DFT results

At the PBE level, KBa2Fe6As6 in C2/m, No. 12 shows an atomic volume of 20 Å³ per atom.

According to PET-MAD-S 1.6 (machine-learned potential), SnSi4 in I-4m2 has an atomic volume of 23 Å³ per atom.

At the EAM (force field) level, fcc W shows an atomic volume of 18 Å³ per atom. Experimentally, W (Im-3m) has a volume of 15.85 Å³/atom (diffraction).

At the SOGGA11 level, Pt2CoPdNi4Si4 in Amm2, No. 38 shows an atomic volume of 13 Å³ per atom.

According to PBEsol, alpha-Na2CO3 (biaxially strained by -1% in the (0001) plane) has an atomic volume of 12 Å³ per atom. Experimentally, unstrained Na2CO3 (C2/m) has a volume of 11.39 Å³/atom (110 K, diffraction).

According to CHGNet 0.3.0 (machine-learned potential), Sr2CuWO6 in I4/m, No. 87 (biaxially strained by +1.5% in the (100) plane) has an atomic volume of 13 Å³ per atom. When unstrained Sr2CuWO6 (I4/m) is measured, the volume is 12.40 Å³/atom (diffraction).

According to r²SCAN+D3(BJ), AsSe in P2_1/c, No. 14 (at a pressure of 2 GPa) has an atomic volume of 24 Å³ per atom. In experiments on AsSe (P21/c) at ambient pressure, the volume is 26.63 Å³/atom (diffraction).

According to EAM (force field), NiPtAgCuAl4 in Pmm2 has an atomic volume of 15 Å³ per atom.

At the GAM level, LiAg2TlSe2 in P-3m1, No. 164 shows an atomic volume of 27 Å³ per atom.

According to PBEsol, RuCo2NiAl4 in P4/mmm (-1.2% biaxial strain in the (100) plane) has an atomic volume of 12 Å³ per atom.

According to PBEsol, Ca4AgO5 in I4/m has an atomic volume of 13 Å³ per atom.

At the GAM level, TiP in Fm-3m, No. 225 shows an atomic volume of 15 Å³ per atom.

At the r²SCAN+D3(BJ)-ATM level, C7H3F2N in P2_1/m, No. 11 shows an atomic volume of 11 Å³ per atom. In the lab, it shows a volume of 11.80 Å³/atom (172 K, diffraction).

At the PBEsol level, Ti3Nb2C4 in C2/m shows an atomic volume of 11 Å³ per atom.

At the r2SCAN level, Y2CuZn4Ga3 in P-4m2, No. 115 (biaxially strained by -1% in the (100) plane) shows an atomic volume of 17 Å³ per atom.

At the MACE-MPA-0 (machine-learned potential) level, ordered Au3In0.5Al0.5 in P4/mmm, No. 123 shows an atomic volume of 18 Å³ per atom.

At the PET-MAD-S 1.6 (machine-learned potential) level, beta-UCdO4 ([001] axis strained uniaxially by +2.4%) shows an atomic volume of 14 Å³ per atom. Measurements on unstrained UCdO4 (Cmmm) find a volume of 14.09 Å³/atom (diffraction).

At the PBEsol level, monoclinic Cu2SiS3 (at a pressure of 2.5 GPa) shows an atomic volume of 17 Å³ per atom.

According to PBEsol, Sr2Pd2Ag in C2/c has an atomic volume of 24 Å³ per atom.

According to SevenNet-l3i5 (machine-learned potential), Zn4InPbSi2As8 in Amm2, No. 38 has an atomic volume of 25 Å³ per atom.

At the r²SCAN+D3(BJ) level, C20H20S2 in P-1, No. 2 shows an atomic volume of 9 Å³ per atom. Measurements on it find a volume of 10.03 Å³/atom (300 K, diffraction).

According to r²SCAN+rVV10, TiNiPtAl in F-43m, No. 216 has an atomic volume of 14 Å³ per atom.

According to PBEsol, ScHf2Fe9 in R-3m, No. 166 ([0001] axis strained uniaxially by -1.5%) has an atomic volume of 13 Å³ per atom.

According to r2SCAN, Pb3Zn2STe4 in R3m, No. 160 has an atomic volume of 31 Å³ per atom.